Calculated properties

With r2SCAN+rVV10, we obtain for Na5AuBi2 (I4/mcm) a mass density of 5.56 g/cc, an energy relative to competing phases of 161 meV/atom, an atomisation energy per atom of 2.12 eV/atom and a DOS at the Fermi level of 0.13 per eV per atom. Calculations on CuCs3O3 (C2/m) with r2SCAN yield a mass density of 4.87 g/cc, an energy relative to competing phases of 40 meV/atom and an atomisation energy per atom of 3.19 eV/atom. With r2SCAN, we obtain for Zn2Fe3Ge (P6/mmm) a formation energy of 0.09 eV/atom. Calculations on CrGa4 (Im-3m) with r2SCAN yield a V/N of 17.6 Å³/atom. With r2SCAN, we obtain for Be5Cl6F4 (I-4) a theoretical band gap Eg of 7.21 eV. Calculations on Co2Cs2O5 (Cccm) with r2SCAN+rVV10 yield a theoretical smallest direct gap of 1.26 eV. With r2SCAN+rVV10, we obtain for AgRb2I (R-3m) a formation energy of -0.70 eV/atom. Calculations on Pd4BiTe7 (P3m1) with optB86b-vdW yield a V/N of 25.0 Å³/atom. With r2SCAN, we obtain for Li2B4O7 (I41cd) an ion-clamped dielectric constant (r²SCAN) of 2.51. Calculations on CdNa2Cl4 (Pbam) with r2SCAN+rVV10 yield a mass density of 3.10 g/cc, an energy relative to competing phases of 3 meV/atom and an atomisation energy per atom of 3.10 eV/atom. With r2SCAN, we obtain for Mo6Tl5Te8 (Pm) (spin-unpolarized) a formation energy of -0.33 eV/atom. With r2SCAN+U+rVV10, we obtain for VK2Cl6 (I4/mmm) a V/N of 24.8 Å³/atom. As measured, As2O3 (P21/c) has a volume of 15.74 Å³/atom (diffraction). With r2SCAN+D4, we obtain for As2O3 (P2_12_12_1) a V/N of 16.6 Å³/atom. Calculations on Ni2PdF6 (P-31m) with r2SCAN+rVV10 yield a largest site-resolved magnetic moment of 1.67 μB, a magnetisation μ0M of 0.22 T and an energy change from FM to the most stable non-FM ordering of -57 meV per magnetic atom. Experimentally, Ag3SI (α, Im-3m) has an optical gap of 1.47 eV (298 K, quenched, photoacoustic spectroscopy). Experimentally, Ag3SI (β, Pm-3m) has a density of 6.86 g/cm³ (single crystal, measured density). Calculations on gamma-Ag3SI with HSE06+D3 yield a theoretical smallest direct gap of 2.03 eV, a mass density of 7.18 g/cc and an energy relative to competing phases of 21 meV/atom. Calculations on a Co2HfSi2(001) slab (I4/mmm) (spin-unpolarized) with r2SCAN yield a surface energy of 2.18 J/m2.